When unstrained LiBO2 (P21/c) is measured, the volume is 9.26 Å³/atom (diffraction). At the SevenNet-l3i5 (machine-learned potential) level, lithium metaborate (P21/c, No. 14) (-1.5% strain applied along the [001] axis) (remark: doubtful: it relaxed to a cell whose proportions differ from the given one's by over 8%) shows a volume of 10 Å³/atom.